| Compound | Space group | System | experimental value | Functional | Remark | Result |
|---|---|---|---|---|---|---|
| VPd2 | Cmcm | - | VPd2 (Immm): volume = 14.18 Å³/atom (diffraction) | MACE-MPA-0 (machine-learned potential) | - | volume per atom 14.7 Å³ per atom |
| As2Bi3La6Sb | C2/m | external pressure of 1.5 GPa | - | DFT (PBEsol) | - | volume per atom 31.8 Å³ per atom |
| BeCu2GeS4 | I-42m | - | - | DFT-LDA | - | harmonic average of the effective mass of holes over crystal directions 0.310 m_0; arithmetic mean of the Voigt and Reuss shear moduli 44.03 GPa; E_VRH 115.1 GPa; elastic stiffness c11 133.7 GPa; elastic stiffness c12 79.10 GPa |
| rock-salt InN | Fm-3m | +1% uniaxial strain parallel to [111] | InN (F-43m): highest zone-centre phonon = 457 cm⁻¹ (film, Raman scattering) | hybrid DFT (HSE06) | without LO-TO splitting | ω_max(Γ) 273 cm^-1 |
| GaAl4N2P3 | I-4m2 | - | - | DFT (r2SCAN) | - | volume per atom 15.8 Å³ per atom |
| RhScSe | F-43m | - | - | r2SCAN0 | - | volume per atom 18.1 Å³ per atom |
| LaRhSc | P4/nmm | - | - | rSCAN | - | E_form -0.68 eV per atom |
| kesterite-type Cu2GeS4Zn | - | +1% (100) biaxial strain | - | r2SCAN+rVV10 | - | strain energy per atom 1.137 meV/atom; half-trace of the in-plane stress tensor (compression negative) 0.995 GPa |
| Al4BiPSb2 | P-4m2 | - | - | DFT-LDA | - | elastic stiffness c13 45.29 GPa; elastic stiffness c33 85.27 GPa; elastic stiffness c44 38.37 GPa; Poisson's ratio from the Hill-averaged bulk and shear moduli 0.280; longitudinal wave speed c_L in a polycrystal 4.695 km s⁻¹; polycrystalline transverse sound velocity 2.595 km s⁻¹ |
| AlCl6In2Rb | R3 | - | - | DFT (PBEsol) | - | E_form -1.34 eV per atom |
| C4Nb3Ti | Pm-3m | - | - | DFT-LDA | without LO-TO splitting | ω_max(Γ) 626 cm^-1 |
| Ga2MgSrZn | I-4m2 | - | - | vdW-DF3-opt1 | - | N(E) within ~0.2 eV of E_F 0.421 states/eV per atom |